crystal & symmetry & system & lab value & theory & remark & theoretical energy gap [eV] \\
\hline
Ba2YGaTe5 & Cmc2_1 & based on the r²SCAN-rVV10 crystal structure & band gap = 1.08 eV (powder, diffuse reflectance) & LC-ωPBE & - & 5.22 \\
double perovskite lanthanum magnesium titanate & - & with r2SCAN cell and atomic positions & - & LC-ωPBE & - & 10.37 \\
rock-salt strontium oxide & - & with r2SCAN cell and atomic positions & band gap = 5.8 eV & G₀W₀@PBE & - & 5.39 \\
andradite (Ca3Fe2Si3O12) & - & - & - & B3LYP & - & 3.85 \\
ReCl3 & R-3m & - & - & HSE06, corrected for spin-orbit coupling & it relaxed far from the starting structure & 1.74 \\
Ba5In4Te4S7 & Imm2 & based on the r²SCAN-rVV10 crystal structure & band gap = 2.13 eV (optical absorption edge) & G₀W₀@r²SCAN, plus r²SCAN's shift by spin-orbit coupling & - & 2.51 \\
cubic cesium hexabromostannate & - & based on the r²SCAN-rVV10 crystal structure & - & DD-RSH-CAM with spin-orbit coupling & - & 3.70 \\
cubic silicon diarsenide & - & - & - & LAK & - & 0.00 \\
α-boron suboxide & - & - & - & HSE06+D3 & - & 2.89 \\
bowieite (rhodium(III) sulfide) & - & - & band gap = 0.8 eV (300 K, thermal activation) & DFT (PBEsol) & - & 0.22 \\
cubic ZrO2 & Fm-3m & - & band gap = 5.8 eV (cubic fluorite, indirect) & vdW-DF3-opt2 & - & 3.34 \\
Na3Li(SO4)2·6H2O & R3c & - & - & HSE06+D3 & - & 7.26 \\
CeRu4P12 & Im-3 & - & band gap = 0.08 eV (filled skutterudite, NMR) & vdW-DF-cx & - & 0.17 \\
LuFe2O4 & R-3m & - & optical gap = 0.5 eV (roughly, the onset of charge transfer from Fe²⁺ to Fe³⁺, at an unstated temperature, from optical transmittance, on a single crystal) & r²SCAN0 & - & 2.17 \\
Tl3AsS4 & Pnma & - & band gap = 1.8 eV & DFT (PBE) & - & 1.70 \\
In6S7 (hexaindium heptasulfide) & P2_1/m & with r2SCAN cell and atomic positions & band gap = 0.64 eV (single crystal, electrical conductivity and Hall coefficient against temperature) & G₀W₀@r²SCAN, plus r²SCAN's shift by spin-orbit coupling & - & 1.07 \\